Sr₃ZrTi₂O₉ in No. 65 by MACE-MPA-0+D3(BJ) (machine-learned potential) (remark: without LO-TO splitting) -> top zone-centre optical mode 836 1/cm
MgInAlO₄ in No. 160 by DFT (PBE) -> compression modulus 157 GPa
Rb₄Mn₃CuF₁₂ in No. 38 by PBE+U -> maximum local spin moment 4.670 μ_B
Sn3ZnO4 in P4mm by HSE06@PBE -> computed minimum direct energy gap 1.855 eV
MnCoAlSi in F-43m, +1.5% uniaxial strain along [111], other dimensions held by vdW-DF-C09 (remark: doubtful) -> DOS near EF (about ±0.2 eV) 0.758 states/eV per atom
NbTi3O8 in P2/m, +1% biaxial strain in the (010) plane by r2SCAN meta-GGA -> longest O bond length in the first coordination shell 2.032 Å, strain component in the direction normal to (010) -0.679 %
In₂AlGaS₆ in No. 146 by MACE-MPA-0 (machine-learned potential) (remark: without LO-TO splitting) -> top zone-centre optical mode 331 1/cm
Sr₂MgReO₆ in No. 225 by DFT (PBEsol) -> net magnetization 0.07 μ_B/atom
SrSnO₃ in No. 127, +1.6% (001) biaxial strain by DFT (PBE) -> volume per atom 14.1 Å³ per atom; vs measured: unstrained SrSnO3 (Pnma): volume 13.07 Å³/atom (diffraction)
InBN2 in P-6m2 by rVV10 -> ΔEf 1.18 eV/atom
TiNbRu₄Al₂ in No. 166, biaxially strained by +1% in the (0001) plane, cell otherwise fixed by DFT-LDA -> computed bandgap energy 0.00 eV
In₄Ga₂As₃Sb₃ in No. 38 by DFT (PBEsol) -> unit-cell parameter a 16.37 Å, b lattice parameter 5.580 Å, cell parameter along the c axis 6.289 Å, density 6.872 g cm⁻³, nearest-neighbor distance averaged over all atoms 2.740 Å, shortest Sb–neighbor distance in the first coordination shell 2.722 Å